Computed values

compound, space group, system, theory, result, lab value
CrFe4B2Si, I4/mcm, pressure: 10 GPa, MACE-MPA-0 (machine-learned potential), atomic volume 9.2 A^3/atom, -
PtNi, R-3m, -, DFT (PBEsol), DOS near E_F (about ±0.2 eV) 1.460 states/eV per atom; average v_F 3.371 10⁵ m/s; spin polarisation of the electronic states near the Fermi level -63.81 %; maximum local spin moment 0.804 μB, "Ni0.5Pt0.5 (alloy, Fm-3m): ordered moment = 0.28 μB (for Ni, magnetic diffuse neutron scattering)"
RbMg2AsSe, I-4m2, "-1.5% equibiaxial strain in (001), other strain components zero", PET-OMAD-S+D3(BJ) (machine-learned potential), energy difference ΔE with respect to the unstrained lattice 3.671 meV/atom; half-trace of the in-plane stress tensor (compression negative) -1.314 GPa, -
GeSi3, Fmm2, on the lattice of SnSi3, DFT (PBEsol), average nearest-neighbor distance 2.454 angstrom; average of the 4 shortest interatomic distances from the Ge site 2.506 angstrom, -
MnFePtCo9, P3m1, -, LDA (VWN), net spin moment 1.62 μB per atom, -
Ni4In7Sb, R3m, +2.4% biaxial strain in the (0001) plane, SCAN, DOS near E_F (about ±0.4 eV) 0.452 states/eV per atom, -
NiTi martensite, -, -, rev-vdW-DF2, atomic volume 13.6 A^3/atom, volume = 13.68 Å³/atom (diffraction)
K2Ag2SeTe, P4mm, under biaxial strain of +1% in the (001) plane, hybrid DFT (HSE06), computed smallest direct gap 1.272 eV, -